When HgGaAlS3Se (P1) (-3% biaxial strain in (010), no Poisson relaxation) is calculated with DFT (r2SCAN), the strain-induced change in total energy is 14.94 meV/atom and the average in-plane stress (tensile positive) is -3.606 GPa. When Mg4SnS5 (Immm) is calculated with MS1, the formation energy per atom is -1.2 eV atom⁻¹. We ran DFT (LDA) on MgZrCu (P4/nmm) and found that its formation energy per atom is -0.1 eV atom⁻¹. We ran DFT-PBEsol on RhIn2 (Fm-3m) (keeping the AuIn2 lattice) and found that its DOS within ~0.2 eV of E_F is 0.581 states/eV per atom, its Fermi-surface average of v_F is 7.613 10⁵ m/s, its direction-averaged Drude plasma frequency is 6.493 eV and its orientation-averaged ρλ product is 9.735 10⁻¹⁶ Ω m². When copper metasilicate (Pmma) is calculated with hybrid DFT (HSE06) (remark: not the ground state), the maximum spin magnetic moment on a single atom is 0.777 μ_B. We ran PET-OMat-S (machine-learned potential) on Hf2Mo2C3N (Pmmm) and found that its G_VRH is 162.9 GPa, its E_Hill is 400.9 GPa, its Poisson's ratio (Hill) is 0.230, its polycrystalline longitudinal sound velocity is 6.528 km/s, its polycrystalline shear wave velocity is 3.865 km/s and its θ_D from the mean sound velocity is 566.4 K. We ran DFT (r2SCAN) on RbTaSe2 (P-6m2) and found that its harmonic mean of the directional hole effective masses is 0.569 m₀. When ordered PtSe0.5S0.5 (Fmmm) (ε_[100] = -1.5%, uniaxial) is calculated with PET-OMAD-S (machine-learned potential), the volume per atom is 20 Å3/atom. When Pb6S5Te (C2/m) is calculated with evGW@r2SCAN, the computed minimum vertical band gap is 0.763 eV. When Rb2ScInBr6 (R3) (keeping the K2ScInBr6 lattice) is calculated with DFT (r2SCAN), the lowest optical phonon frequency at Γ (imaginary shown as negative) is 22.31 cm⁻¹, the ε_∞ (isotropic average) is 3.642 and the static refractive index n(0) averaged over directions is 1.908. In experiments on BaZrS3 (Pnma), the Young's modulus is 84.2 GPa (single crystal, nanoindentation). We ran PET-OMAD-S (machine-learned potential) on barium zirconium sulfide (C2/m) and found that its G_VRH is 19.29 GPa, its E_Hill is 49.98 GPa, its Poisson's ratio (Hill) is 0.295, its polycrystalline longitudinal sound velocity is 3.910 km/s, its polycrystalline shear wave velocity is 2.107 km/s and its θ_D from the mean sound velocity is 240.1 K. We ran PET-MAD-S 1.6 (machine-learned potential) on CaZrHf2O7 (C2) (+2% biaxial strain in the (001) plane) (remark: without LO-TO splitting) and found that its maximum zone-center phonon frequency (no LO-TO splitting) is 820 cm⁻¹.